Computed values

[DFT-PBEsol] AlCu (P-6m2): density of states within about 0.2 eV of the Fermi level = 0.237 states/eV per atom, mean Fermi velocity = 8.509 10⁵ m/s
[PBE+U] manganese(II) selenate (MnSeO4) (Cmcm), ferromagnetic order: net magnetic moment = 0.8 μB per atom
[PET-OMAD-S (machine-learned potential)] I2 Li4 Se2 Sr1 (P4/mmm), uniaxially strained by +1% along [110]: volume = 27 Å³ per atom
[GW (G0W0@LDA)] 1T-stannic sulfide, biaxially strained by -0.8% in the (0001) plane: calculated smallest direct gap = 2.743 eV [experimental value: unstrained SnS2 (P-3m1): smallest direct gap = 2.88 eV (optical measurement)]
[PET-MAD-S 1.6 (machine-learned potential)] Ta3Zr2C5 (I4/mmm): bulk modulus = 236 GPa
[MACE-MPA-0 (machine-learned potential)] Nb1 Si8 Ti1 Zr2 (Pmm2): bulk modulus = 144 GPa
[SevenNet-0 (machine-learned potential)] ZrGeSi2O8 (C2) (remark: without LO-TO splitting): highest zone-center phonon frequency = 1069 cm⁻¹
[PET-OMat-S (machine-learned potential)] hexagonal-diamond germanium, biaxially strained by -3% in the (0001) plane: volume = 23 Å³ per atom [experimental value: unstrained Ge (Fd-3m): volume = 22.63 Å³/atom (diffraction)]
[DFT-PBEsol] La1 Ni2 Si2 (I4/mmm): density of states within about 0.2 eV of the Fermi level = 0.762 states/eV per atom, Drude plasma energy (mean over directions) = 4.622 eV, Drude plasma energy (in the basal plane) = 4.250 eV, Drude plasma energy (along c) = 5.289 eV, resistivity times mean free path, ρλ (mean over directions) = 11.06 10⁻¹⁶ Ω m², resistivity times mean free path, ρλ (in the basal plane) = 12.06 10⁻¹⁶ Ω m²
[DFT-PBE] Co10B4CTe (I422), -2% biaxial strain in the (001) plane: calculated band gap = 0.0 eV
[AM05] Ag2 Ba1 O2 (P-3m1): volume = 17 Å³ per atom
[DFT-PBE] O9 Sn1 Sr3 Ti2 (P-3m1) (remark: doubtful: it includes the strain energy of another functional's geometry): formation energy = -2.7 eV per atom
[DFT-PBE] Al3 B2 Ga1 P6 (Cm): mean electron effective mass = 0.34 electron masses
[DFT-PBE] Al1 Au1 Zn1 (F-43m): elastic constant C44 = 19.96 GPa, Poisson's ratio (Hill average) = 0.422, longitudinal speed of sound in a polycrystal = 3.614 km/s, transverse speed of sound in a polycrystal = 1.325 km/s, elastic Debye temperature = 168.7 K
[vdW-DF-cx] cubic calcium zirconium trioxide, initial space group Cmmm (remark: doubtful: it includes the strain energy of another functional's geometry): formation energy = -3.4 eV per atom [experimental value: CaZrO3 (Pnma): formation enthalpy = -1767 kJ/mol (298 K, Kubaschewski's thermochemical tables)]
[DFT (LDA)] Hf4 Sn1 Zr3 (Pmm2): calculated band gap = 0.0 eV
[revPBE] Ga1 In5 Se4 Te2, 2D form, biaxial in-plane strain ε = -1.5%: hole mass (harmonic mean over directions) = 0.233 m_e
[DFT (LDA)] Tl3Ga3Se4Te2, sheet: calculated band gap = 1.0 eV
[DFT-PBE] Ti2PtCo (P4/mmm): calculated band gap = 0.0 eV
[PET-OMat-S (machine-learned potential)] Ge2 Ni3 Pd1 Si2 (Pm), biaxially strained by +0.8% in the (100) plane: volume = 14 Å³ per atom
[DFT-PBE] PbFCl-type lanthanum oxide iodide: density = 5.303 g/cm³, mean distance to the nearest neighbour = 2.770 Å, lattice constant a = 4.163 Å, lattice constant c = 10.18 Å, mean distance from the I site to its 18 nearest neighbours = 4.184 Å [experimental value: a = 4.144, c = 9.126 Å (PbFCl type)]
[WC] Ga5P2Bi3 (Imm2), -4.5% biaxial strain in the (100) plane, other dimensions held (remark: doubtful: the k-mesh, or the interpolation on it, may be too coarse): density of states within about 0.2 eV of the Fermi level = 0.059 states/eV per atom
[DFT-PBE] Ba1 S6 Sr1 Zr2 (P-6m2): lattice constant a = 6.839 Å, lattice constant c = 6.233 Å, density = 3.944 g/cm³, mean distance to the nearest neighbour = 2.730 Å
[DFT-PBE] zinc-blende indium monoarsenide (F-43m): lattice constant a = 6.190 Å, density = 5.315 g/cm³, mean distance to the nearest neighbour = 2.680 Å, shortest distance from In to another atom = 2.680 Å [experimental value: a = 6.058 Å (cubic), density = 5.667 g/cm³ (cubic, 300 K)]